Calculated properties

| crystal | space group | case | theory | result | observed |
|---|---|---|---|---|---|
| AlV4S8 | F-43m | - | BLYP | lattice constant a 9.934 Å | a = 9.656 Å (X-ray powder diffraction) |
| NbSbO4 | Pna21 | - | B3LYP | volume 14 Å³/atom | volume 13.47 Å³/atom (diffraction) |
| mixed-valence perovskite CsAuBr3 | - | r2SCAN+rVV10 optimized structure | CAM-B3LYP | theoretical band gap 2.8 eV | band gap 1.6 eV (optical measurement) |
| Cs2ZnGe3Se8 | P212121 | - | DFT-r2SCAN | lattice constant a 7.645 Å; lattice constant b 13.101 Å; lattice constant c 17.803 Å | a = 7.576, b = 12.619, c = 17.654 Å (293 K, diffraction, on the paper's own axes) |
| CeTe3 | Cmcm | - | SCAN | lattice constant a 4.393 Å; lattice constant b 26.255 Å; lattice constant c 4.395 Å | b = 26.02 Å (single crystal, X-ray diffraction, on the paper's own axes) |
| beta-GaS | P63/mmc | - | rev-vdW-DF2 | bulk modulus 33 GPa | bulk modulus 37 GPa |
| tetragonal KN3 | - | - | revPBE+D3 | theoretical least direct gap 4.29 eV | - |
| Sn2P2Se6 | P21/c | - | DFT-PBE | volume 27 Å³/atom | volume 25.23 Å³/atom (diffraction) |
| B2 HfCo | - | - | DFT-r2SCAN | energy of formation -0.4 eV/atom | formation enthalpy -85.6 kJ/mol (298 K, direct synthesis calorimetry) |
| 1T-TiSe2 | P-3m1 | - | PBE+D3 | elastic constant C33 57.9 GPa; elastic constant C44 21.6 GPa; elastic constant C66 45.8 GPa | C33 39 GPa (trigonal, single crystal, inelastic neutron scattering), C44 14.3 GPa (trigonal, single crystal, inelastic neutron scattering), C66 39 GPa (trigonal, single crystal, inelastic neutron scattering) |
| hcp Y | P63/mmc | - | PBE0 | bulk modulus 44 GPa | bulk modulus 41.2 GPa (CRC Handbook value) |
| hexagonal VSi2 | - | - | DFT-r2SCAN | energy of formation -0.5 eV/atom | formation enthalpy -30 kcal/mol (298 K) |